Calculated properties

Pb2SeTe (space group Pmn21), (100) surface, 6.8 Å film / SevenNet-l3i5 (machine-learned potential) / surface energy per unit area 0.38 J/m²
hexagonal Ba₂IrO₆ (space group P6₃mc), neutral Ba-site vacancy (VBa) (site 1 of 2), vs. pure elements, 54 atoms/cell / r2SCAN / E_form 9.05 eV
Cd2Sn2PSb3 (space group C2) / r²SCAN0 (remark: doubtful) / theoretical max. energy gap near EF 1.028 eV / theoretical occupied-unoccupied gap 1.028 eV
tetragonal VCr₂Mn₃ (space group P4/mmm), W substitutional on Cr (W_Cr), substitution level 1/8 / HSE06 / density of states within about 0.4 eV of the Fermi energy 0.781 states/eV per atom
RuNiSi, (001) surface slab, thickness ≈ 10 Å, indices referred to the ordered cell / PBEsol / density of states within about 0.2 eV of the Fermi energy 0.969 states/eV per atom
hexagonal CaGa₂As₂ (space group P6₃/mmc), Hg substitutional on Ga (HgGa), substitution level 1/28 / r2SCAN / lattice parameter a 3.986 Å / unit-cell parameter c 16.69 Å / average distance from the impurity site to the 4 nearest atoms 2.647 Å / change in cell volume per atom 0.401 %
tetragonal EuC₂ (europium dicarbide) (space group I4/mmm) / r2SCAN / atomic volume 16.7 Å^3/atom; vs lab value: EuC2 (C2/c): volume = 18.70 Å³/atom (298 K, diffraction)
Hf3Zr2SSe9 (space group Cm), sheet, 2 layers / HSE12 / ionization potential (IP) 6.30 eV